Calculated properties

Mg5Te4S [I-4m2], (101) surface by r²SCAN+rVV10 → surface energy per unit area 0.56 J/m^2
ZnV2O6 [Pbcn] by HSE06 → calculated energy gap 3.51 eV; vs lab value: ZnV2O6 (C2/m): band gap 2.09 eV (powder, diffuse reflectance)
KNdMnWO6 [P21] by harmonic phonons in HSE06 (as a correction to r²SCAN's, with PBEsol+U's Born charges) → ⟨ωph⟩ (HSE06) 322 cm⁻¹, HSE06 zero-point energy 59.9 meV per atom, wavenumber of the softest cell-doubling phonon with the HSE06 hybrid functional (negative when imaginary) 48 cm⁻¹, maximum phonon frequency (HSE06) 860 cm⁻¹, 1D u_rms (O, 0 K, HSE06) 0.0573 Å, average force constant of oxygen (HSE06) 206 N/m
Co3Zn5 [Cmmm] by r²SCAN+DMFT at 600 K with a fixed double counting → change in resistivity ρ on lowering the assumed scattering rate from Γ to Γ/10 61 %
Sc5TiN6 [C2/m], (131) surface by r²SCAN → surface energy per unit area 1.38 J/m^2
AcHg6 [P4/mmm], (100) surface by r²SCAN → surface energy per unit area 0.45 J/m^2
MgSiAsP [Cc], temperature: 600, bands: hse06, carriers: electrons, doping: 19 by phonons at Γ and the response to a field (r²SCAN) → static dielectric constant εs (AMSET input) 10.5, ħω_po 49 meV
stronalsite (Na2SrAl4Si4O16) by r²SCAN → ion-clamped dielectric constant 2.46, minimum optical vibrational frequency 35 cm⁻¹, highest optical phonon frequency for q → 0 including the nonanalytic term 1155 cm⁻¹, polar coupling factor 1/ε(∞) − 1/ε(0) 0.2479
Mg2Si5N8 [Cc] by Boltzmann equation in the hybrid HSE06 → relative coherence contribution to the lattice thermal conductivity at room temperature (BTE, HSE06) 7.15 %, ratio of largest to smallest principal lattice thermal conductivity at room temperature from the phonon Boltzmann equation at the HSE06 level 1.76, lowest directional lattice thermal conductivity at room temperature from the Boltzmann transport equation with HSE06 7.84 W/(m·K), average phonon linewidth-to-frequency ratio at room temperature from the Boltzmann transport equation with HSE06 1.27 %, average κL at room temperature (HSE06, BTE) 10.65 W/(m·K), isotropically averaged κph for 20 nm grains at room temperature at the HSE06 level 3.31 W/(m·K)
TiV2O7 [Pa-3] by DD-RSH-CAM → calculated energy gap 4.90 eV
mu-Mo6Fe7 by r²SCAN → width of the spectral range with hyperbolic behavior 0.00 eV, CIELAB chroma 3, lightness L* 83, a* value 0.00, color coordinate b* 3, lowest plasma energy Ep over electric-field directions 1.76 eV
IrAl5 [I4/mcm] by r²SCAN → E_form -0.49 eV/atom